{"formula": "MgCo22C6", "sg": "Fm-3m", "xc": "DFT-PBE", "largest spin moment on one atom [μB]": 2.010}
{"formula": "BaNi2Nb2O9", "sg": "Cmc21", "xc": "DFT (r2SCAN)", "largest spin moment on one atom [μB]": 1.240}
{"formula": "β-cesium trichlorochromate(II)", "measured": "CsCrCl3 (phase not stated): ordered moment 3.2 μB (for Cr, neutron diffraction)", "xc": "DFT-PBEsol", "remark": "not the ground state", "largest spin moment on one atom [μB]": 3.598}
{"formula": "perovskite potassium trifluoronickelate", "case": "under biaxial strain of +1.5% in the (001) plane, other dimensions fixed", "measured": "unstrained KNiF3 (perovskite, Pm-3m): ordered moment 2.2 μB (for Ni)", "xc": "DFT (r2SCAN)", "remark": "not the ground state", "largest spin moment on one atom [μB]": 1.802, "energy relative to the unstrained cell [meV/atom]": 3.019, "mean in-plane stress, positive in tension [GPa]": 3.006}
{"formula": "MnPSe3 (manganese selenophosphate)", "sg": "R-3", "case": "under 8 GPa pressure", "measured": "MnPSe3 (R-3): ordered moment 4.67 μB (for Mn, give or take 0.15, at 15 K, by neutron total scattering, on a powder)", "xc": "LDA+SOC", "largest spin moment on one atom [μB]": 3.778}
{"formula": "La4CuCoO8", "sg": "Cmmm", "xc": "PBE+U", "largest spin moment on one atom [μB]": 2.600}
{"formula": "KNa2NiO3", "sg": "Cmcm", "xc": "PBE+U", "largest spin moment on one atom [μB]": 1.970}
{"formula": "post-perovskite sodium nickel trifluoride", "measured": "NaNiF3 (perovskite, Pnma): ordered moment 2.2 μB (for Ni, neutron diffraction)", "xc": "DFT-PBEsol", "largest spin moment on one atom [μB]": 1.642}
{"formula": "BaCuMnF6", "sg": "P-31c", "xc": "DFT (r2SCAN)", "largest spin moment on one atom [μB]": 4.510}
{"formula": "Ni3SnO6", "sg": "R3", "xc": "PBE+U", "largest spin moment on one atom [μB]": 1.710}
{"formula": "Nb3Rh3Co2", "sg": "Pbam", "xc": "DFT-PBE", "largest spin moment on one atom [μB]": 0.310}
{"formula": "KNiCrF6", "sg": "Imma", "xc": "DFT (r2SCAN)", "largest spin moment on one atom [μB]": 2.860}